Simulation summary

formula	symmetry	system	experiment	theory	remark	result
AgSnBi	#215	-	-	BLYP	-	V/N 30.5 Å^3/atom
SrCdS2O8	R-3	on the lattice of SrMgS2O8	-	r2SCAN+rVV10	-	calculated E_gap 5.54 eV
PbZn₂O₃	#71	at 5 GPa	-	PBEsol	-	calculated E_gap 1.63 eV
LaLu₂TaO₇	#63	-	-	SevenNet-0+D3(BJ) (machine-learned potential)	without LO-TO splitting	highest optical phonon frequency at Γ 815 cm^-1
VCu₂	#71	-	-	r2SCAN	without LO-TO splitting	highest optical phonon frequency at Γ 265 cm^-1
C₄H₅N₃O₅	#2	-	-	optB86b-vdW	-	calculated E_gap 2.46 eV
Cr₂NiPt₅	#139	-	-	r2SCAN+rVV10	-	V/N 14.1 Å^3/atom
HgZn₅S₄Te₂	#146	-	-	PET-OMat-S (machine-learned potential)	-	enthalpy of formation -0.56 eV/atom
VMoO5	P4/n	-	ordered moment = 0.41 μB (for V, 2 K, neutron powder diffraction)	HSE06	-	largest atomic spin magnetic moment 1.015 μ_B
RuWO₅	#38	+1.5% biaxial strain in the (100) plane	-	PBEsol+DMFT	-	calculated E_gap 0.00 eV
Nb₂S₃Te	-	2D form, +1.6% uniaxial strain along a shortest lattice vector, other dimensions held	-	mBEEF	-	electronic DOS in a window of about ±0.2 eV centered on the Fermi energy 0.698 states/eV per atom; strain energy 1.884 meV atom⁻¹; uniaxial stress (tension positive) 1.367 N/m
PbHgSTe	#160	at 0.5 GPa	-	r2SCAN	-	V/N 27.3 Å^3/atom